Calculated properties

Task: estimate the LDA result for MnAu6Ag2 in C2/m (-2.4% (100) biaxial strain).
Answer: magnetic moment 0.47 μB/atom

Q: What does LDA give for Mn2CoSn in F-43m (at 20 gigapascals)?
A: The magnetic moment is 0.75 μB/atom.
As measured, Mn2CoSn (F-43m) at ambient pressure has a saturation moment per atom of 0.745 μB (polycrystal, 5 K, SQUID).